{"formula": "Sn₅Ba", "case": "slab model of the (112̄0) surface, approximately 8 Å thick, with Pb on the outermost Sn sites", "xc": "PBEsol", "mean distance to the nearest neighbour [Å]": 3.190, "height between the outermost atoms [Å]": 5.573, "distance from a replaced site to the nearest atom of the rest of the film [Å]": 3.150}
{"formula": "ZrHf₂S₃Se₃", "sg": "No. 8", "case": "isolated sheet, 2-layer slab", "xc": "HSE06@PBE", "electron affinity [eV]": 4.79}
{"formula": "CdSnSeTe", "sg": "No. 160", "case": "antimony dopant on a tin site, 1/7 substitution", "xc": "rVV10", "lattice constant a [Å]": 4.348, "lattice constant c [Å]": 21.13, "mean distance from the doped site to its 6 nearest neighbours [Å]": 3.082, "change in volume per atom [%]": 0.169}
{"formula": "Cu₃InO₂", "sg": "No. 166", "case": "(0001) face, 13.1 Å thick layer", "xc": "PBE+D3(BJ)", "remark": "doubtful: it includes the strain energy of another functional's geometry", "surface energy [J/m2]": 0.28}
{"formula": "MoWTa₂S₈", "sg": "No. 1", "case": "phosphorus dopant on a sulfur site (site 2 of 8), 1/16 substitution", "xc": "MACE-MPA-0 (machine-learned potential)", "remark": "doubtful: it includes the strain energy of another functional's geometry", "substitution energy [eV]": 1.52}
{"formula": "NiPtV", "sg": "No. 15", "case": "(0 0 1) face, 8.5 Å thick layer", "xc": "AM05", "remark": "doubtful: it includes the strain energy of another functional's geometry", "surface energy [J/m2]": 2.37}
{"formula": "VCoAg", "sg": "Imm2", "case": "(100) surface, 4.5 Å film", "xc": "PBEsol", "remark": "doubtful", "density of states within about 0.2 eV of the Fermi level [states/eV per atom]": 1.201}
{"formula": "WTiO₅", "sg": "No. 9", "case": "tantalum dopant on a tungsten site, 1/4 substitution", "xc": "r2SCAN", "net spin moment of the cell [μB]": 1, "largest spin moment on one atom [μB]": 0.264}
{"formula": "CoFe", "case": "(11-20) film, about 9 Å thick, with Mo for the outermost Fe", "xc": "r²SCAN+rVV10", "remark": "doubtful", "density of states within about 0.2 eV of the Fermi level [states/eV per atom]": 0.899, "spin polarisation near the Fermi level [%]": -24.55, "largest spin moment on one atom [μB]": 2.806}
{"formula": "Co₂Fe₃", "case": "slab model of the (0001) surface, approx. thickness: 8 Å, orientation: {111} (parent cubic basis), substitution: Ni for outermost Co", "xc": "PBEsol", "work function [eV]": 4.44}
{"formula": "GaIn₃N₄", "sg": "No. 215", "xc": "GFN1-xTB (tight binding)", "highest zone-centre vibration of the computed cell [cm⁻¹]": 442.4, "energy of mixing from InN and GaN in the F-43m structure [meV/atom]": -39.70}
{"formula": "B2 GdAg", "sg": "Pm-3m", "xc": "PBEsol", "volume [Å³/atom]": 23.5, "experiment": "volume = 24.51 Å³/atom (diffraction)"}